Calculated properties

Ag2CuAsSe4 in I-42m, (111) surface by r²SCAN+rVV10 => surface energy 0.38 J/m2
SrBi2Nb2O9 in Cmc21, (311) surface by DFT-r2SCAN => surface energy 0.90 J/m2
HoPdSn in #62 by DFT-r2SCAN => energy of formation -0.98 eV/atom
Nb26Au in #229, ISPIN = 1 by DFT-r2SCAN => energy of formation -0.02 eV/atom
Ag2HgSiSe3S in #8 by DFT-r2SCAN => electronic permittivity by r2SCAN 8.18
GaAs3O6 in Cmc21 by r²SCAN+U => density 4.18 g/cm³, energy above competing phases 197 meV/atom
Zn2Fe7O12 in I41/amd by r²SCAN+U => free energy of adsorbed OH 0.74 eV, overpotential of oxygen evolution 0.72 V, free energy of the step from OH to O 1.95 eV, distance from 1.6 eV of the free energy of the step from OH to O 0.35 eV
SrSbSe2F in #129 by vdW-DF3-opt2 => energy of formation -1.79 eV/atom
wolframite-type ZnWO4 by DFT-r2SCAN => density 7.90 g/cm³, energy above competing phases -55 meV/atom, cohesive energy 5.59 eV/atom; vs observed: density 7.87 g/cm³
CeNi2Al5 in #71 by DFT-r2SCAN => shear modulus 68 GPa, Young's modulus 165 GPa
Mg3Ag7In2 in I4/mmm by DFT-r2SCAN => net moment 0.00 μB/atom
orthorhombic MgSiN2 in Pna21 by DFT-r2SCAN => bulk modulus 186 GPa; vs observed: bulk modulus 184 GPa (powder)
ZnIn2GeN4 in #121 by DFT-HSE06 => calculated least direct gap 1.56 eV, calculated band gap with spin-orbit coupling 1.55 eV
ZnBeSe2 in #122 by DFT-r2SCAN => density 4.88 g/cm³, energy above competing phases 10 meV/atom, cohesive energy 3.47 eV/atom
Cu2HgSiSe3S in Cm by DFT-HSE06 => calculated band gap 1.08 eV
InGa3Sb4 in #215 by DFT-HSE06 => calculated band gap 0.52 eV; vs observed: Ga0.75In0.25Sb (alloy, F-43m): band gap 0.5 eV (polycrystal, 300 K, electrical and optical)